| formula | space group | case | theory | remark | result | measured |
|---|---|---|---|---|---|---|
| tetragonal K2CsOI | P4/mmm | - | sX-LDA | - | calculated band gap 1.32 eV | - |
| trigonal Ga2Ag2LaSr | P-3m1 | - | SevenNet-l3i5 (machine-learned potential) | - | lowest optical phonon at the zone centre (negative if imaginary) 66.29 cm⁻¹ | - |
| tetragonal SnAuPd | I4mm | - | r²SCAN | - | resistivity times mean free path, ρλ (along c) 11.15 10⁻¹⁶ Ω m² | - |
| hexagonal IrB | P6_3/mmc | - | HSE12s | - | calculated band gap 0.00 eV | - |
| orthorhombic GaInK2H4 | Amm2 | - | AFQMC | - | cohesive energy 2.301 eV/atom | - |
| rhombohedral ZnK2RbCsSb2 | R3m | - | PBEsol | - | bulk modulus 12 GPa | - |
| orthorhombic TiWNb2Si4 | Pmm2 | - | HSE12 | - | volume 15.1 Å³/atom | - |
| rhombohedral HfSrO3 | R-3 | - | HSE06 | - | energy of formation -3.39 eV/atom | HfSrO3 (Pnma): formation enthalpy -1784 kJ/mol (298 K, Kubaschewski's thermochemical tables) |
| Cs2CdGeCl6 | Fm-3m | - | PBEsol | - | lowest optical phonon at the zone centre (negative if imaginary) 31.04 cm⁻¹; mean electronic relative permittivity 4.286; long-wavelength refractive index (mean over directions) 2.070; birefringence (extraordinary less ordinary index) 0.000 | - |
| tetragonal InSrN | P4/nmm | - | r²SCAN | - | volume 20.9 Å³/atom | - |
| RbNa2CuS2 | I4/mmm | - | r²SCAN | - | energy of formation -1.06 eV/atom | - |
| orthorhombic KSe | Immm | - | r2SCAN+D3(BJ) | doubtful: it includes the strain energy of another functional's geometry | energy of formation -1.09 eV/atom | - |
| trigonal ZrCdSeO6 | P312 | - | evGW0@r2SCAN | - | calculated smallest direct gap 3.831 eV | - |
| zircon-type VLuO4 | - | - | HSE03 | - | calculated smallest direct gap 4.195 eV | band gap 3.8 eV (single crystal) |
| MgZnCd2S2Se2 | Pm | - | r2SCAN+rVV10 | - | volume 24.5 Å³/atom | - |
| orthorhombic SrPbBa2O4 | Cmmm | - | MS0 | - | volume 19.5 Å³/atom | - |
| In3GaAsP3 | R3m | - | PBEsol | without LO-TO splitting | top optical phonon 349 cm-1 | - |
| rhombohedral B2NP | R3m | under biaxial strain of +3% in the (10-10) plane | PBEsol | - | lowest optical phonon at the zone centre (negative if imaginary) 294.9 cm⁻¹ | - |
| orthorhombic Zn2MgS2Se | Imm2 | - | PBEsol | - | energy of formation -0.94 eV/atom | - |
| rhombohedral Ga8PAs3Sb4 | R3m | - | PBEsol | - | lowest optical phonon at the zone centre (negative if imaginary) 26.31 cm⁻¹; mean lattice thermal conductivity at 300 K 14.09 W/(m K); lattice thermal conductivity across the c axis at 300 K 16.02 W/(m K); lattice thermal conductivity along the c axis at 300 K 10.21 W/(m K); mean lattice thermal conductivity at 300 K with a single isotope of each element 14.32 W/(m K) | - |
| orthorhombic Hg2Mg2STe3 | Pmm2 | - | rVV10+SOC | - | lowest optical phonon at the zone centre (negative if imaginary) 18.37 cm⁻¹ | - |
| orthorhombic NiPtIr2 | Pmmm | - | SG4 | - | bulk modulus 327 GPa | - |
| CsRbNa2S2 | P4mm | - | PBEsol | without LO-TO splitting | top optical phonon 228 cm-1 | - |
| monoclinic LaSr2NaSe4 | P2/m | under biaxial strain of -1% in the (001) plane | vdW-DF | - | volume 30.9 Å³/atom | - |
| monoclinic Ag2YLaTe4 | P2_1 | - | HSE06 | - | energy of formation -1.16 eV/atom | - |
| trigonal Ti2VSiC4 | P3m1 | - | PBEsol | - | lowest optical phonon at the zone centre (negative if imaginary) 88.71 cm⁻¹ | - |
| orthorhombic Zr3NbC4 | Pmmm | in the unit cell of NbTi3C4 | PBEsol | - | electron-phonon coupling constant λ 0.363; electrons' mean free path at 300 K 12.80 nm | - |
| Ta2WMo2C5 | P3m1 | - | PET-OMat-S (machine-learned potential) | - | elastic constant C44 163.8 GPa; Poisson's ratio (Hill average) 0.254; longitudinal speed of sound in a polycrystal 6.867 km/s; transverse speed of sound in a polycrystal 3.946 km/s; elastic Debye temperature 588.6 K | - |
| pyrite-type MgO2 | - | under biaxial strain of -1% in the (001) plane | PBEsol | - | calculated smallest direct gap 4.019 eV | MgO2 (Pa-3): optical gap 4.41 eV (nanostructure, UV-Vis absorption) |
| monoclinic Ge2Si3C3 | Pm | - | rVV10 | - | density of states within about 0.2 eV of the Fermi level 0.174 states/eV per atom | - |
| Ti4TaRh3 | P4/mmm | on the lattice of Ti4TaCu3 | BLYP | - | density of states within about 0.2 eV of the Fermi level 1.087 states/eV per atom | - |
| orthorhombic K3HF2 | Immm | - | SevenNet-0 (machine-learned potential) | - | volume 20.8 Å³/atom | - |